With HSE06@PBE, we obtain for As1 P1 Sn1 Zn1 (010) (space group Cc) (12.2 Å thick layer) an E_vac − E_CBM of 4.23 eV.
With revPBE+D3(BJ), we obtain for rock salt NaF (001) (space group Fm-3m) (6.9 Å thick layer) an E_vac − E_CBM of 1.06 eV.
Calculations on the (10-11) surface of PbSb2O6-type SrSb2O6 (space group P-31m) (10.5 Å film) with LDA yield an E_vac − E_CBM of 5.21 eV.
With PBEsol, we obtain for Ag1 Cl3 Cu2 (100) (space group I-4m2) (5.7 Å thick layer) an E_vac − E_CBM of 3.93 eV.
Calculations on an isolated sheet of Bi1 Sb1 Se1 Te2 (space group R3m) (1 layer thick) with HSE06 (remark: doubtful) yield an E_vac − E_CBM of 4.33 eV.
With LDA, we obtain for ordered HgS0.6Se0.4 (11-20) (space group R3m) (8.5 Å thick layer) an E_vac − E_CBM of 4.79 eV.
With r2SCAN, we obtain for wurtzite ZnO (10-10) (space group P6_3mc) (14.2 Å thick layer) an E_vac − E_CBM of 4.65 eV. In experiments on the (10-10) surface of ZnO (P63mc), the electron affinity is 4.6 eV ((10-10) face).
Calculations on ordered Rb0.5Na0.5F (110) (space group P4/mmm) (5.3 Å thick layer) with r2SCAN yield an E_vac − E_CBM of 0.52 eV.
With PBE+D3(BJ), we obtain for an isolated sheet of As2 Te3 (space group C2/m) (1 layer thick) an E_vac − E_CBM of 4.05 eV.
With rSCAN, we obtain for ordered AlP0.5Sb0.5 (11-20) (space group R3m) (6.2 Å thick layer) an E_vac − E_CBM of 5.29 eV.
Calculations on ordered Hf0.5Zr0.5O2 (010) (space group P2_1/m) (5.4 Å thick layer) with PBE0@PBE yield an E_vac − E_CBM of 1.61 eV.
Calculations on an isolated sheet of ordered In0.5Ga0.5Se with PBEsol (remark: doubtful) yield an E_vac − E_CBM of 4.19 eV.
With HSEsol, we obtain for an isolated sheet of Sb2 Sn1 Te4 (space group R-3m) (2-layer) an E_vac − E_CBM of 4.44 eV.
With PBE0@PBE, we obtain for a sheet of 2H-SnS2 (space group P-3m1) (4 layers) an E_vac − E_CBM of 4.67 eV. In the lab, SnS2 (P-3m1) shows an electron affinity of 4.16 eV (single crystal, 300 K, slight surface contamination, possible band bending, XPS and IPES).
With PBEsol, we obtain for As1 B2 Sb1 (11-20) (space group R3m) (7.1 Å thick layer) an E_vac − E_CBM of 4.73 eV.
With rev-vdW-DF2, we obtain for an isolated sheet of In4 S2 Se1 Te1 (space group Pm) (2-layer) (remark: doubtful) an E_vac − E_CBM of 4.62 eV.
With PBE, we obtain for an isolated sheet of Bi1 Sb3 Se3 Te3 (remark: doubtful) an E_vac − E_CBM of 4.43 eV.
With HSE06@PBE, we obtain for ordered Ge0.5Si0.5O2 (010) (space group Cc) (8.9 Å thick layer) an E_vac − E_CBM of 3.85 eV.
Calculations on Al1 As1 In2 P2 (100) (space group Imm2) (8.3 Å thick layer) with HSE06 (remark: doubtful: the k-points may have missed a band edge, or a crossing of bands) yield an E_vac − E_CBM of 3.56 eV.
With HSEsol, we obtain for an isolated sheet of Bi1 Sb3 Se4 Te2 an E_vac − E_CBM of 4.84 eV.
With rVV10, we obtain for an isolated sheet of Br1 P1 Zn2 (space group R3m) (1 layer thick) (remark: doubtful) an E_vac − E_CBM of 3.95 eV.
Calculations on an isolated sheet of Mo1 Se2 with PBEsol yield an E_vac − E_CBM of 3.95 eV.
With WC, we obtain for the (11-20) surface of alpha-LiGaO2 (space group R-3m) (4.4 Å film) an E_vac − E_CBM of 3.43 eV.
Calculations on As1 Br1 Na1 Y1 (11-20) (space group R3m) (8.2 Å thick layer) with HSE06@PBE yield an E_vac − E_CBM of 2.28 eV.